Computed values

When tetragonal Sc₂ZnPb (P4/mmm) is calculated with DFT-PBEsol, the unit-cell edge length a is 3.471 Å, the lattice parameter c is 6.837 Å, the density is 7.306 g/cm^3, the mean nearest-neighbour distance is 2.950 Å, the d_min(Zn–first shell) is 2.905 Å and the maximum first-shell Zn–neighbour separation r_max is 2.905 Å.
When tetragonal Sr₂SnNbO₆ (P4/mmm) is calculated with DFT (LDA), the density of electronic states g(E) within roughly 0.2 eV on either side of the Fermi level is 0.329 states/eV per atom.
We ran DFT-r2SCAN on LiCr4Mn3O12 (Im-3) and found that its largest local spin magnetic moment μ_spin is 3.820 μ_B.
In experiments on GeS2 (I-42d), the volume is 22.88 Å³/atom (diffraction). We ran PBEsol+D3 on tetragonal GeS2 (I-42d) and found that its V/N is 22.1 Å³/atom.
When tetragonal Cd₂HgSeTe₂ (I-4m2) is calculated with PBEsol+D3(BJ), the V/N is 30.9 Å³/atom.
When MnPtAs (F-43m) is calculated with DFT-r2SCAN, the magnetization M is 1.37 μB per atom.
When tetragonal ordered InTe₀.₅S₀.₅ (P4/mmm) is calculated with LDA+SOC (remark: doubtful), the mean Fermi speed is 6.668 10⁵ m/s.
When monoclinic ordered Ga₀.₇₅Al₀.₂₅As₀.₇₅Sb₀.₂₅ (Cm) is calculated with GFN1-xTB (tight binding), the minimum optical phonon frequency ω_min at the Γ point (imaginary modes negative) is 29.02 1/cm.
When wurtzite cadmium sulphide (+1.5% (0001) biaxial strain) is calculated with DFT-PBE, the strain along the (0001) plane normal is -1.355 %.
In the lab, CoPt (P4/mmm) shows a formation enthalpy of -26.8 kJ/mol (ordered). When orthorhombic CoPt (Pmma) is calculated with MACE-MPA-0 (machine-learned potential), the E_f is -0.08 eV atom⁻¹.
When hexagonal GdCrGe₃ (P6₃/mmc) is calculated with PET-OMat-S (machine-learned potential), the compression modulus is 99 GPa.
We ran HSE06@PBE on trigonal GaAl₂BN₄ (P3m1) (under an applied pressure of 12 GPa) and found that its calculated energy band gap is 5.23 eV.
When wurtzite-derived magnesium germanium nitride (+3% strain applied along the [010] axis) is calculated with DFT-PBE, the effective mass of electrons is 0.24 mₑ.
We ran HSE06@PBE on monoclinic Sb₂AsPO₁₀ (C2) (-0.75% strain applied along the [001] axis) and found that its calculated energy band gap is 3.90 eV.
When cubic SnSrTi₂O₆ (Fm-3m) is calculated with DFT-PBEsol (remark: without LO-TO splitting), the maximum zone-center phonon frequency (no LO-TO splitting) is 823 1/cm.
We ran DFT-PBE on orthorhombic Ni₃Pd (Cmmm) and found that its maximum first-shell Ni–neighbour separation r_max is 3.133 Å.
When t-selenium (-2% (11-20) biaxial strain) is calculated with PBE+D3(BJ), the elastic strain energy is 4.951 meV/atom and the mean in-plane stress σ_∥ (positive = tensile) is -1.618 GPa.
We ran PET-OMat-S (machine-learned potential) on rhombohedral SrSnCSe (R3m) (under an applied pressure of 2 GPa) and found that its V/N is 28.1 Å³/atom.
We ran PET-OMAD-S+D3(BJ) (machine-learned potential) on rhombohedral ScInO₃ (R3c) (-1.5% (10-10) biaxial strain) and found that its V/N is 11.8 Å³/atom.
When rhombohedral TlAlPAs (R3m) is calculated with SCAN, the E_f is -0.23 eV atom⁻¹.
When cubic AlMn (Pm-3m) is calculated with DFT-PBEsol (remark: not the ground state), the V/N is 12.3 Å³/atom.
We ran PET-OMAD-S (machine-learned potential) on Pt8Ge3Si5 (Pm) and found that its E_f is -0.65 eV atom⁻¹.
When monoclinic BiMn₂VO₇ (Cm) (+1% (001) biaxial strain) is calculated with DFT-PBE (remark: doubtful), the hole conductivity effective mass (directional harmonic mean) is 1.330 mₑ.
When MoB2 (P63/mmc) is calculated with DFT-PBE, the density of electronic states g(E) within roughly 0.4 eV on either side of the Fermi level is 0.295 states/eV per atom.